YSbO4 (space group I41/amd, tetragonal) / HSE06 / theoretical band gap E_g 4.35 eV
2H delafossite AgAlO2 / HSE06 / theoretical band gap E_g 2.91 eV; vs measured: AgAlO2 (β, cristobalite type): band gap = 2.95 eV
Cu3Si (space group Pm-3m, cubic) / r2SCAN / theoretical band gap E_g 0.00 eV
Ni5Al3 (space group Cmmm, orthorhombic) / rVV10 / theoretical band gap E_g 0.00 eV
CsCaCO3F (space group P-6m2, hexagonal), on the lattice of CsPbCO3F / HSE06 / theoretical band gap E_g 5.74 eV
thortveitite-type Sc2Ge2O7, -1.5% biaxial strain in the (100) plane / DD-RSH-CAM / theoretical band gap E_g 8.12 eV
Li5Pt (space group P4/mmm) / HSEsol / theoretical band gap E_g 0.00 eV
GeSi8C (space group R3m, rhombohedral) / LDA / theoretical band gap E_g 0.00 eV
H (space group P63/mmc, hexagonal), at 2 GPa / LDA / theoretical band gap E_g 5.19 eV; vs measured: H2 (solid, P63/mmc) at ambient pressure: band gap = 15.0 eV (solid molecular hydrogen)
LaCo2Ga2B (space group P4/mmm, tetragonal), +2.25% shear strain between [100] and [001] / HSE06 / theoretical band gap E_g 0.00 eV
TiTaNbRu3 (space group P3m1, trigonal) / r²SCAN+SOC / theoretical band gap E_g 0.00 eV
TiV2Sn (space group Ama2, orthorhombic) / HSE06 / theoretical band gap E_g 0.00 eV
Sb3AlPAs3 (space group R3m) / HSE06 / theoretical band gap E_g 0.00 eV
rutile RuO2, +1.5% biaxial strain in the (110) plane / HSE06 / theoretical band gap E_g 0.00 eV; vs measured: unstrained RuO2 (P42/mnm): band gap = 0 eV (a metal, no gap)
Sc2GaN3 (space group P2/m, monoclinic) / LDA / theoretical band gap E_g 0.47 eV
Rh2O3(II)-type Ga2O3, -0.5% biaxial strain in the (010) plane / HSE06 / theoretical band gap E_g 4.37 eV; vs measured: unstrained Ga2O3 (beta, monoclinic, C2/m): band gap = 4.6 eV (powder, 300 K, diffuse reflectance)
BF2 (space group P21/c, monoclinic), at 4 GPa / optB86b-vdW / theoretical band gap E_g 4.83 eV
Ti6PdAs2 (space group P-62m) / r²SCAN+SOC / theoretical band gap E_g 0.00 eV
CdN6 (space group C2, monoclinic) / HSE06 / theoretical band gap E_g 4.14 eV
Bi2S3 (space group C2/c, monoclinic) / M06-SX / theoretical band gap E_g 1.81 eV; vs measured: Bi2S3 (orthorhombic, Pnma): band gap = 1.25 eV
Ag3NbS2TeSe (space group Cm, monoclinic), -2% biaxial strain in the (001) plane / WC / theoretical band gap E_g 1.26 eV
Hf3AuCu2 (space group P4/mmm) / HSE06 / theoretical band gap E_g 0.00 eV
ZnO, +1% uniaxial strain along [1-100], other dimensions held / r²SCAN+D3(BJ) / theoretical band gap E_g 1.23 eV; vs measured: unstrained ZnO (hexagonal, P63mc): band gap = 3.3 eV
ordered Ba0.5Sr0.5Cl2 (space group P4/nmm, tetragonal), 2 + 2 superlattice / HSE06 / theoretical band gap E_g 6.49 eV
InGa5P3Sb3 (space group P3m1, trigonal), -3% biaxial strain in the (11-20) plane / r2SCAN / theoretical band gap E_g 0.00 eV
Ba2N2F (space group C2/c, monoclinic) / r²SCAN+SOC / theoretical band gap E_g 0.00 eV
MgYAu2Ga2 (space group P-3m1) / r²SCAN+rVV10 / theoretical band gap E_g 0.00 eV
CsCu3Se2 (space group P-3m1) / RS-DDH / theoretical band gap E_g 2.93 eV
Cs2PbBr2ClI (space group I4mm, tetragonal) / PBEsol / theoretical band gap E_g 2.03 eV
ordered Cd0.25Zn0.75O (space group Amm2, orthorhombic) / AM05 / theoretical band gap E_g 0.39 eV; vs measured: Cd0.25Zn0.75O (alloy, P63mc): band gap = 2.46 eV (film, near-band-edge luminescence)
ordered Cs0.5Rb0.5ZnI3 (space group Cm, monoclinic) / DD-r²SCANH / theoretical band gap E_g 5.62 eV
Ra2AsPH2 (space group Pm) / TM / theoretical band gap E_g 0.88 eV